Calculations on ZnGa2O4 spinel with DFT (r2SCAN) yield a direction-averaged lattice contribution to the thermal conductivity at room temperature of 25.39 W/(m K) and an orientation-averaged phonon thermal conductivity at room temperature for isotopically pure material of 25.84 W/(m K). Experiment gives ZnGa2O4 (Fd-3m) a thermal conductivity of 22.1 W/(m K) (single crystal, 295 K, laser flash diffusivity).

Calculations on monoclinic MgCN2 in No. 12 with DFT (PBEsol) (remark: doubtful: two programs disagree under PBEsol) yield a direction-averaged lattice contribution to the thermal conductivity at room temperature of 25.55 W/(m K) and an orientation-averaged phonon thermal conductivity at room temperature for isotopically pure material of 26.28 W/(m K).